CHGNet 0.3.0 (machine-learned potential) gives MgO6V2 (C2/m, No. 12) a volume of 14 Å³/atom. As measured, MgO6V2 (C2/m) has a volume of 11.28 Å³/atom (diffraction).
SevenNet-0 (machine-learned potential) gives a selenium-for-phosphorus substitution (site 7 of 8) in P8Th3Y (Pm, No. 6) (1/16 substitution) a substitution energy of -1.3 eV.
HSE03 predicts that a two-dimensional crystal of Bi2InSbTe6 (remark: doubtful) has an ionization potential of 5.6 eV.
DFT (PBE) gives Mg6S3SeTe2 (10-10) (P31m, No. 157) (6.4 Å slab) an electron affinity of 3.2 eV.
r2SCAN meta-GGA predicts that Ru (Fm-3m, No. 225) has a volume of 14 Å³/atom. Experiment gives Ru (P63/mmc) a volume of 13.57 Å³/atom (diffraction).
DFT (PBEsol) gives a nitrogen-for-oxygen substitution (next to 1 Ir) in IrKLaO4 (I4mm, No. 107) (12.5% N-doped) (remark: doubtful) a density of states within about 0.4 eV of the Fermi level of 0.609 states/eV per atom.
DFT (PBEsol) predicts that Al2AsEuGa (11-20) (P3m1, No. 156) (4.2 Å slab) (remark: doubtful) has a density of states within about 0.2 eV of the Fermi level of 0.498 states/eV per atom and a spin polarisation near the Fermi level of 78.16 %.
rev-vdW-DF2 gives a two-dimensional crystal of Ge2S5SbSc (P3m1, No. 156) (2 monolayers) (remark: doubtful) an ionization potential of 6.7 eV.
DFT (PBEsol) gives AsIn6P5 (010) (Cm, No. 8) (12.5 Å slab) a surface energy of 0.7 J/m2.
PBEsol+D3(BJ) predicts that zinc-blende GaP (110) (F-43m, No. 216) (9.7 Å slab) (remark: doubtful: it includes the strain energy of another functional's geometry) has a surface energy of 1.2 J/m2. Experimentally, it has a surface energy of 1.9 J/m² (zinc-blende, (110) face).
PBE+D3(BJ) gives a sulfur-for-oxygen substitution in hexagonal LiO (1/16 substitution) a substitution energy of 1.7 eV.
PBE+D3(BJ) gives an arsenic-for-selenium substitution (site 1 of 3) in HfSSe3Sn (P3m1, No. 156) (1/12 substitution) a substitution energy of 2.0 eV.
DFT (PBE) predicts that GeSn (10-10) (P-3m1, No. 164) (7.6 Å layer with hydrogen surface passivation) (remark: doubtful) has a work function of 4.3 eV.
PET-OMat-S (machine-learned potential) predicts that CrO4Ta (100) (Cmmm, No. 65) (9.7 Å slab) has a surface energy of 2.0 J/m2.
DFT (PBE) gives the (110) surface of HfZrNbN3 (I4mm) (6.7 Å film) a density of states within about 0.2 eV of the Fermi level of 0.455 states/eV per atom.
LAK gives theta-NTa a volume of 11 Å³/atom. As measured, it has a volume of 10.78 Å³/atom (diffraction).